First-principles data

When Mg₄ZrSiO₈ (C2/m, monoclinic) (constrained to the Mg₄ZrTiO₈ lattice) is calculated with LAK, the calculated E_g (direct) is 3.814 eV.
In experiments on BaSrTi2O6 (alloy, Pm-3m), the smallest direct gap is 3.96 eV (film, optical transmittance). When BaSrTi2O6 (P4/mmm) (+1.6% uniaxial strain along [001]) is calculated with SCAN, the calculated E_g (direct) is 2.388 eV.
We ran HSE06@PBE on calcite-type GaBO₃ and found that its calculated E_g (direct) is 5.553 eV.
Experiment gives BaTiO3 (tetragonal, P4mm) a smallest direct gap of 3.13 eV (single crystal, 298 K, from k^2 extrapolation, optical absorption edge). We ran TPSS on rhombohedral BaTiO3 (R3m) and found that its calculated E_g (direct) is 3.242 eV.
We ran GLLB-SC on Ca3Al2N4 (C2/c) and found that its calculated E_g (direct) is 5.082 eV.
As measured, unstrained CdTe (F-43m) has a band gap of 1.5 eV (single crystal, 300 K, photoacoustic absorption edge). We ran HSE06@PBE on sphalerite-type CdTe (+3% shear deformation between [110] and [001]) and found that its calculated E_g (direct) is 1.371 eV.
When Cd₅HgS₂Se₄ (P3m1, trigonal) is calculated with PBE0@PBE, the calculated E_g (direct) is 1.692 eV.
In the lab, unstrained Si3N4 (P31c) shows an optical gap of 5.6 eV (powder, diffuse reflectance edge). We ran PBE0 on α-Si3N4 (P31c) (+4.5% shear strain between [11-20] and [0001]) and found that its calculated E_g (direct) is 6.844 eV.